Calculated properties

Compound, Space group, Case, Theory, Remark, Result, expt.
cubic CdTe, -, "uniaxial ε_[001] = +1.6%, ε⊥ = 0", r2SCAN, -, minimum optical phonon frequency ω_min at the Γ point (imaginary modes negative) 131.8 1/cm, -
ScTaO₄, "I4̄m2, tetragonal", -, LDA, -, computed band gap 2.65 eV, -
LiNiO₂, "C2/m, monoclinic", +4.5% isotropic strain within the (100) plane, PBE, -, density of states within about 0.2 eV of the Fermi energy 0.577 states/eV per atom; Fermi velocity averaged over the Fermi surface 1.644 10⁵ m/s; spin polarization near the Fermi level 99.99 %; largest on-site spin moment 0.767 Bohr magnetons, -
ordered Sn₀.₂₅Si₀.₇₅, "P4̄m2, tetragonal", -, HSE06, -, computed band gap 0.74 eV, -
B4 MgS, -, -, PET-MAD-S 1.6+D3(BJ) (machine-learned potential), -, mean atomic volume 22.4 A^3/atom, MgS (Fm-3m): volume 17.61 Å³/atom (diffraction)
ordered GaP₀.₆As₀.₄, "R3m, rhombohedral", -, PBEsol+D3(BJ), -, hole effective mass mh* harmonically averaged over directions 0.165 m0, -
rutile IrO₂, -, "ε_[110] = -3%, uniaxial", r2SCAN, -, density of states within about 0.2 eV of the Fermi energy 0.460 states/eV per atom; E(ε) − E(0) 15.51 meV atom⁻¹; stress along the uniaxial loading direction (positive for tension) -15.97 GPa, -
FeAg, "P4/mmm, tetragonal", in the unit cell of FePt, EAM (force field), -, elastic constant C44 104.9 GPa, -
ferroelectric LiNbO3, R3c, started as Cc, PBE, -, formation enthalpy -2.56 eV atom⁻¹, formation enthalpy -1338 kJ/mol
Ga₂Al₂AsP₃, "Fmm2, orthorhombic", "ε_[010] = +1%, uniaxial", rSCAN, doubtful, electron effective mass m* 0.19 m0, -
MoAl₁₂, "Im3̄, cubic", -, PBEsol, -, a-axis length 7.536 Å; volumetric mass density 3.257 g/cm3; mean nearest-neighbour (NN) spacing 2.713 Å; shortest Al–neighbor distance in the first coordination shell 2.713 Å; d_max from Al to its first coordination shell 2.884 Å, "a = 7.575 Å (body-centred cubic), density 3.28 g/cm³ (pycnometric)"
SrCaPCl, "P4/mmm, tetragonal", -, HSE06, -, computed minimum direct band gap 0.782 eV, -